bcc La, pressurized to 1 GPa by GGA-PBEsol => volume per atom 34 A^3/atom [measured: La (Fm-3m) at ambient pressure: volume 37.13 Å³/atom (diffraction)]
AlGaAs2 [Cm, monoclinic] by GGA-PBEsol => cell parameter a 6.947 Å, b-axis lattice constant 4.011 Å, lattice parameter c 6.601 Å, ρ 4.452 g/cm³, average nearest-neighbor distance ⟨dNN⟩ 2.460 Å
breathing pyrochlore CuGaCr4S8 by DFT-LDA => maximum local spin moment 2.648 μB [measured: ordered moment 2.47 μB (for Cr, 2 K, powder neutron diffraction)]
Pt3B [Pnma, orthorhombic], in the unit cell of Ni3B by r2SCAN meta-GGA => average DOS within approximately ±0.4 eV of the Fermi level 0.362 states/eV per atom
MnCr2As2O10 [Fddd, orthorhombic] by PBE+U => volume per atom 12 A^3/atom
IrCu2 [P-3m1], -4.5% biaxial strain in the (0001) plane by GGA-PBEsol => volume per atom 12 A^3/atom
Si3C [Pmn21, orthorhombic] by GGA-PBEsol => volume per atom 15 A^3/atom
HgZn3S4 [Pm], at 4.5 GPa by GLLB-SC => calculated E_gap 2.5 eV
GaS [R-3m] by HSE06@PBE => calculated minimum direct band gap 2.238 eV [measured: GaS (3-layer polytype, R-3m): band gap 2.55 eV (film, room-temperature photoluminescence)]
RuFe [Cm, monoclinic], under biaxial strain of +1% in the (001) plane by GGA-PBEsol (remark: doubtful) => volume per atom 12 A^3/atom
Sn2LaTaO6 [C2/m, monoclinic] by revPBE => calculated E_gap 1.7 eV
Mg3PAs [Pmm2, orthorhombic], under biaxial strain of +2% in the (001) plane by GGA-PBEsol => d_max from P to its first coordination shell 2.669 Å, out-of-plane strain normal to (001) -1.118 %
VNiSi [F-43m] by GGA-PBE => formation energy per atom -0.3 eV per atom
Ta3Re7 [P3m1, trigonal], pressurized to 2 GPa by GGA-PBEsol => cell parameter a 2.769 Å, lattice parameter c 23.29 Å, ρ 19.83 g/cm³, average nearest-neighbor distance ⟨dNN⟩ 2.707 Å, d_min(Re–first shell) 2.659 Å, d_max from Re to its first coordination shell 2.924 Å
Hf4CN3 [I4/mmm], at 8 GPa by r2SCAN meta-GGA => cell parameter a 4.498 Å, lattice parameter c 9.026 Å, ρ 13.97 g/cm³, average nearest-neighbor distance ⟨dNN⟩ 2.235 Å, d_min(Hf–first shell) 2.212 Å, d_max from Hf to its first coordination shell 2.301 Å
hcp Pt by r2SCAN meta-GGA => Fermi-surface average of vF 4.253 10⁵ m/s
Na2TaNbO6 [P4/m, tetragonal] by GGA-PBE => volume per atom 12 A^3/atom
BaSrTa2O6 [P4/mmm, tetragonal], [100] axis strained by +1.6%, remaining dimensions unchanged by GGA-PBEsol (remark: doubtful: the k-mesh, or the interpolation on it, may be too coarse) => Fermi-level density of states 0.236 states/eV per atom
Nb2TiVO8 [C2/m, monoclinic] by GGA-PBE => magnetization M 0.2 μB/atom
CdZnW2O8 [P2, monoclinic] by HSE06@PBE => calculated minimum direct band gap 4.736 eV
Hf4Co7Ge6 [Im-3m, cubic] by GGA-PBE => cell parameter a 7.839 Å, ρ 10.77 g/cm³, average nearest-neighbor distance ⟨dNN⟩ 2.511 Å
PbSiC2 [R3m, rhombohedral], under biaxial strain of -2% in the (0001) plane by GGA-PBE => out-of-plane strain normal to (0001) 0.673 %
SnMoSe4, 2D sheet, in the unit cell of SnMoS4 by DFT-LDA => calculated E_gap 0.0 eV
InAl2P2As [P3m1, trigonal], +3.38% shear deformation between [1-100] and [11-20] by GGA-PBE (remark: doubtful) => average high-frequency dielectric constant 9.877, long-wavelength index of refraction (isotropic average) 3.143